First-principles data

CmOI in No. 129; r²SCAN+rVV10; volume: 25 Å³/atom
Mg₂Ge₂O₄(O₂) in No. 5; r2SCAN meta-GGA; volume: 13 Å³/atom; vs measured: Mg2Ge2O4(O2) (C2/c): volume 10.88 Å³/atom (293 K, diffraction)